crystal, symmetry, case, expt., method, remark, volume [Å^3/atom]
PbSn4S5, I4, -, -, GGA-PBEsol, -, 24.2
Ba2ZnAsBi, P2_1/m, -3% biaxial strain parallel to (010), -, r²SCAN, -, 34.7
cubic KMnCl3, -, under an applied pressure of 1 GPa, -, GGA-PBEsol, -, 23.2
Zr2TiGe6, C222, -, -, HSE, -, 17.2
C20H19NO4, P-1, -, "volume = 9.79 Å³/atom (173 K, diffraction)", PET-OMAD-S+D3(BJ) (machine-learned potential), -, 9.2
SnPb7Se4Te4, Pm, -, -, rev-vdW-DF2, -, 31.6
W2SO5, P4mm, -, -, r²SCAN, -, 18.0
In4GaAlN6, P3, -, -, AM05, -, 14.1
B8 BeTe, -, under an applied pressure of 5 GPa, -, WC, -, 17.7
C6H12N2PdS4, P-1, under an applied pressure of 6 GPa, -, rVV10, -, 9.0
CH5NS2, Pc, at 4 GPa, -, rVV10, -, 10.8
C6H5NO2, P-1, under an applied pressure of 1 GPa, "C6H5NO2 (P-1) at ambient pressure: volume = 9.91 Å³/atom (295 K, diffraction)", rVV10, doubtful: two programs disagree under rVV10, 8.8
Ni5Cu, P-6m2, -, -, PET-OMat-S (machine-learned potential), -, 10.9
Ta2Ni3, P4/nmm, +1% biaxial strain parallel to (001), -, LDA, -, 12.9
Cu2ZnGeS4, P1, -, -, r²SCAN, -, 18.5
RbRaF6, P-3, -, -, PET-MAD-S 1.6 (machine-learned potential), -, 16.2
MoP, P6_3/mmc, +2% biaxial strain parallel to (0001), unstrained MoP (P-6m2): volume = 14.35 Å³/atom (diffraction), LDA, -, 14.3
Sr2In6Cd, P-3m1, -, -, HSE, -, 28.3
PdAgSn4, P4/mmm, -, -, GGA-PBEsol, -, 23.5
K2Fe2AlGaH12, C2, +3% biaxial strain in the (001) plane, -, GGA-PBEsol, -, 10.6
InSbF6, C2/m, -, -, PET-MAD-S 1.6 (machine-learned potential), -, 17.5
Ir3RuO8, R-3, -, -, GGA-PBEsol, -, 9.6
ScIn2Al2Sb5, R3m, -, -, r²SCAN, -, 33.0
Ti2Ag5, I4/mmm, -, -, LDA, -, 16.0